Calculated properties

sodium scandium indium bromide Na2ScInBr6 in No. 146 by r2SCAN+rVV10 => heat of formation -1.61 eV per atom
Ta5Mo2 in C2/m by r2SCAN => interband ε_2 at 3 eV 20, interband ε_2 at 5 eV 17
Nd2Co(SO4)2(TeO3)2 in No. 2 by r2SCAN+U => ⟨V_Bader⟩(Nd) 16.2 Å³, ⟨V_Bader⟩(Co) 8.9 Å³, ⟨V_Bader⟩(Te) 20.0 Å³, ⟨V_Bader⟩(S) 3.5 Å³, ⟨V_Bader⟩(O) 15.4 Å³
intermetallic BaPtInSn2 in No. 44 by r2SCAN (remark: metallic, and in good metals electrons carry most of the heat) => κ_e (Wiedemann–Franz, 300 K) 22 W/mK, B/G 2.48, speed of sound (longitudinal) 3.44 km s⁻¹, transverse acoustic velocity 1.76 km s⁻¹, average elastic wave velocity v_m 1.98 km s⁻¹, Θ_D 196 K, minimum lattice thermal conductivity 0.43 W/mK
intermetallic ScTaRu2 in No. 123 by r2SCAN => elastic modulus c11 411 GPa, elastic modulus c12 116 GPa, elastic modulus c13 105 GPa, elastic modulus c33 356 GPa, elastic modulus c44 89.7 GPa, elastic modulus c66 90.7 GPa
Ni6OF11 in Amm2 by r2SCAN+U => compression modulus 123 GPa
barium phosphide BaP3 in No. 12 by r2SCAN+rVV10 => B/G 1.80, speed of sound (longitudinal) 4.65 km s⁻¹, transverse acoustic velocity 2.63 km s⁻¹, average elastic wave velocity v_m 2.92 km s⁻¹, Θ_D 299 K, minimum lattice thermal conductivity 0.65 W/mK
6H-perovskite Ba3YIr2O9 by r2SCAN => electronic density of states at the Fermi level N(E_F) 0.29 per eV per atom
intermetallic CaPt2 in No. 194 by r2SCAN => shear modulus of elasticity 53.0 GPa, elastic modulus (E) 142 GPa, negative ratio of transverse to axial strain 0.34, mass density 12.7 g/cm3, hydrostatic bulk modulus 145 GPa, universal anisotropic index 0.70
Ru2RhGa3 in P4/mmm by r2SCAN => average interband contribution to Im(ε) in the 800–2500 nm range 16
Ba8PdAu2Zn in P2/m by r2SCAN => size of the Zn NMR quadrupolar coupling C_Q 5.36 MHz, highest NQR transition frequency for Zn 1.42 MHz
iron germanide Fe3Ge2 in No. 187 by r2SCAN => spectral width of the hyperbolic regime 0.00 eV, average interband contribution to Im(ε) in the 800–2500 nm range 27
Cs2NaGeSb2 in No. 72 by r2SCAN+rVV10 => real part of the relative permittivity at 633 nm 9.8, absorptive part ε_2 of the complex permittivity for 633 nm light 6.5
EuRu(PO4)2 in C2/m by HSE06 => theoretical bandgap energy 0.00 eV
Ta2CrMn in Fm-3m by r2SCAN => saturation magnetic polarisation J_s 0.15 T, degree of spin polarisation at the Fermi energy -60 %
iron cobalt indium nitride Fe2CoInN in No. 123 by r2SCAN => ρ × λ (worst axis) 27.9 ×10⁻¹⁶ Ω m², spin polarisation of the current 35 %
C10H10FeN4O10 in No. 2 by r2SCAN+rVV10 shifted to the HSE06 gap => refractive index for 589 nm light polarised at an angle of 51° to the a-axis 1.45, principal refractive index at 589 nm (25° from b) 1.78, n(589 nm) at 25° from c 1.87
intermetallic LaYAu2Ga2 in No. 164 by r2SCAN (remark: metallic, and in good metals electrons carry most of the heat) => B/G 1.98, speed of sound (longitudinal) 4.00 km s⁻¹, transverse acoustic velocity 2.20 km s⁻¹, average elastic wave velocity v_m 2.45 km s⁻¹, Θ_D 259 K, minimum lattice thermal conductivity 0.59 W/mK
Mn3Sn(PO4)6 in P1 by r2SCAN+U shifted to the HSE06 gap => zero-frequency electronic refractive index 2.85, ε_inf 8.14, optical constant n at 589 nm 2.13, long-wavelength birefringence 0.592, optical anisotropy Δn (589 nm) 1.044, lowest photon energy with direct absorption coefficient α_dir ≥ 1 μm⁻¹ 0.79 eV
intermetallic Ca2CuIn3 in No. 25 by r2SCAN => cell volume per atom 24.8 Å^3/atom
intermetallic V4FePt5 in No. 123 by r2SCAN => ⟨V_Bader⟩(V) 9.7 Å³, ⟨V_Bader⟩(Fe) 10.4 Å³, ⟨V_Bader⟩(Pt) 18.1 Å³
Nb2RhPt in I4/mmm by r2SCAN => real part of the relative permittivity at 633 nm -4.2, absorptive part ε_2 of the complex permittivity for 633 nm light 36
intermetallic BaPtAl9 in No. 194 by r2SCAN => first-neighbor distance r(Pt–Al) 2.57 Å, first-neighbor distance r(Ba–Al) 3.44 Å
potassium magnesium beryllium fluoride K2Mg2Be3F12 in No. 198 by r2SCAN => cell volume per atom 12.6 Å^3/atom [observed: volume 12.67 Å³/atom (diffraction)]
intermetallic Nb2Ni2Al in No. 65 by r2SCAN => compression modulus 185 GPa
copper oxide Cu2O in No. 224 by r2SCAN => principal component of the electric field gradient at the copper site -8.05 ×10²¹ V/m², copper electric field gradient (EFG) asymmetry parameter 0.00, size of the Cu NMR quadrupolar coupling C_Q 42.8 MHz, highest NQR transition frequency for Cu 21.4 MHz, principal component of the electric field gradient at the oxygen site 0.00 ×10²¹ V/m²
rubidium strontium cobalt bromide RbSrCo2Br8 in No. 2 by r2SCAN+U+rVV10 => cell volume per atom 32.9 Å^3/atom
intermetallic Zr4PdZn in No. 123 by r2SCAN => compression modulus 115 GPa
Ba2Cu2TeSeF2 in P4mm by r2SCAN shifted to the HSE06 gap => theoretical energy difference ΔE (absorption onset minus band gap) 0.49 eV, lowest photon energy with direct absorption coefficient α_dir ≥ 10 μm⁻¹ 3.31 eV, α_dir(589 nm) 0.00 per μm, maximum theoretical PV efficiency for a 0.5-micrometer-thick absorber (direct absorption only) 9.1 %
intermetallic Sr2Ca6Pd in No. 225 by r2SCAN => σ_abs/V for a small spherical nanoparticle in water at λ = 400–700 nm 70 μm²/μm³, σ_abs/V for a small spherical nanoparticle in water at λ = 700–1350 nm 6.8 μm²/μm³
indium vanadium molybdenum oxide InVMo2O8 in No. 164 by r2SCAN+U => m_e* (DOS) 15 m₀, CB effective density of states at 300 K 1.4e+21 cm^-3, ΔE to next CB (same spin) 0.72 eV, hole effective mass m_p* 6.9 m₀, effective hole mass for density of states calculations 11 m₀, effective density of states in the valence band at 300 K 9.8e+20 cm^-3
Sc2Co12B7 in P-6 by r2SCAN => mean atoms-in-molecules (AIM) charge on Sc 1.66 e, mean atoms-in-molecules (AIM) charge on Co -0.01 e, mean atoms-in-molecules (AIM) charge on B -0.45 e